First-principles data

Compound & Space group & System & Method & Remark & Result & expt. \\
\hline
Ti3TaAl2C2 & P-3m1 & - & PET-MAD-S 1.6 (machine-learned potential) & without LO-TO splitting & highest Γ-point phonon frequency 628 1/cm & - \\
TaTiMoPd & P4mm & [100]–[001] shear strain: +1.5% & PBEsol+SOC & - & DOS within ~0.2 eV of EF 0.805 states/eV per atom; mean carrier speed at the Fermi energy 3.255 10⁵ m/s & - \\
In5GaAlP7 & R3m & +1.2% biaxial strain in the (0001) plane & PBEsol & - & theoretical energy band gap 0.6 eV & - \\
C12H18Cd2Cl4N6S2 & P-1 & - & OFR2 & doubtful & electron band mass 2.97 m0 & - \\
CaMn2O5 & Pmmn & - & r2SCAN & - & maximum first-shell bond length around oxygen 1.918 Å & - \\
Zn4O3S & I-42m & -1.6% uniaxial strain along [110] & PBEsol & - & electron band mass 0.12 m0 & - \\
K2Ru4As3P & Amm2 & - & HSE06 & - & average volume per atom 21 A^3/atom & - \\
Ir8Te5S7 & P1 & - & PBEsol & - & reflectance R at λ = 589 nm 49.61 %; RI at 589 nm 4.258; extinction coefficient κ (λ = 589 nm) 2.481; RI at 193 nm 1.807; extinction coefficient κ (λ = 193 nm) 2.111 & - \\
C24H12 & P2_1/c & at 2 GPa & HSE06+D3 & - & theoretical energy band gap 2.9 eV & C24H12 (P21/c): optical gap = 2.8 eV (film, 100 nm, electron energy-loss spectroscopy) \\
IrPt & I4_1/amd & - & PET-OMAD-S (machine-learned potential) & - & Voigt–Reuss–Hill shear modulus 146.4 GPa; Hill Young's modulus EH 377.0 GPa; C11 461.3 GPa; C12 218.6 GPa; C13 208.6 GPa; C33 468.0 GPa & - \\
C2H6Cl2SO & P2_1 & at 6 GPa & r²SCAN+D3(BJ) & without LO-TO splitting & highest Γ-point phonon frequency 3242 1/cm & - \\
C4H2N10O7 & Pc & at 1.5 GPa & rVV10 & doubtful & electron band mass 5.34 m0 & - \\
WSnS4 & Cm & - & r²SCAN+rVV10 & - & DOS within ~0.2 eV of EF 0.267 states/eV per atom & - \\
CdGeS2 & P4/mmm & - & r2SCAN & - & DOS within ~0.2 eV of EF 0.045 states/eV per atom; Voigt–Reuss–Hill shear modulus 41.84 GPa; Hill Young's modulus EH 106.0 GPa; C11 131.1 GPa; C12 61.87 GPa; C13 35.06 GPa & - \\
NbCr2Se5S & Cm & - & rev-vdW-DF2 & - & DOS within ~0.2 eV of EF 0.467 states/eV per atom; spin polarisation in the vicinity of the Fermi level 28.69 %; highest spin magnetic moment among all atomic sites 2.486 μB & - \\
Lu3IrO & R-3c & keeping the Sc3IrO lattice & PBEsol & - & DOS within ~0.2 eV of EF 0.704 states/eV per atom & - \\
LaCdIn2Al4 & P4/mmm & -1.5% [110] uniaxial strain & SevenNet-0 (machine-learned potential) & doubtful: it relaxed to a cell whose proportions differ from the given one's by over 8% & average volume per atom 24 A^3/atom & - \\
ZrSc2Pt3Zn3 & Amm2 & - & vdW-DF3-opt1 & - & DOS within ~0.2 eV of EF 0.752 states/eV per atom & - \\
Ta3Ag & Cmmm & at 8 GPa & PBEsol+SOC & - & average volume per atom 17 A^3/atom & - \\
NbAuGa & P63/mmc & - & HISS & - & theoretical energy band gap 0.0 eV & - \\
Fe7Co2 & P-3m1 & - & optPBE-vdW & - & DOS within ~0.2 eV of EF 0.554 states/eV per atom; spin polarisation in the vicinity of the Fermi level -4.44 %; highest spin magnetic moment among all atomic sites 2.602 μB & - \\
MnFe2Sn & P4/mmm & - & PBEsol & - & DOS within ~0.4 eV of EF 1.029 states/eV per atom; spin polarisation in the vicinity of the Fermi level -0.39 %; highest spin magnetic moment among all atomic sites 2.810 μB; E_MAE (easy axis > 0) -0.059 meV atom⁻¹; E_MCA/V (easy axis positive) -0.740 MJ/m³; orbital contribution to the magnetic moment of the most magnetic element 0.023 μB & - \\
La4FeCuCo2Ge8 & Cm & at 7.5 GPa & r2SCAN & - & average volume per atom 18 A^3/atom & - \\
SnGe & Amm2 & - & PBEsol+SOC & - & DOS within ~0.2 eV of EF 0.391 states/eV per atom & - \\
ZrSnTe4 & Cmc2_1 & +1.5% [010] uniaxial strain & HSE06+D3 & - & theoretical energy band gap 0.7 eV & - \\
RbHg2ScTe4 & I222 & - & rSCAN & doubtful: it includes the strain energy of another functional's geometry & E_f -0.7 eV/atom & - \\
GaTaO4 & Immm & - & HSE06 & - & theoretical energy band gap 3.8 eV & GaTaO4 (P2/c): band gap = 4.61 eV (powder, diffuse reflectance) \\
Sr2CoB2O6 & C2/m & - & r2SCAN & - & average volume per atom 11 A^3/atom & - \\
Cs2NiBrCl5 & I4mm & - & r2SCAN & doubtful & hole effective mass (harmonic mean over directions) 1.657 m0 & - \\
CaCu6As2 & P4/mmm & - & SCAN+rVV10 & - & DOS within ~0.2 eV of EF 0.307 states/eV per atom & - \\
MoCo3Si4 & R3 & - & r2SCAN & - & DOS within ~0.2 eV of EF 0.698 states/eV per atom & - \\
Sn2Pb2SSe3 & P3m1 & at 1.5 GPa & PBEsol & - & average volume per atom 32 A^3/atom & - \\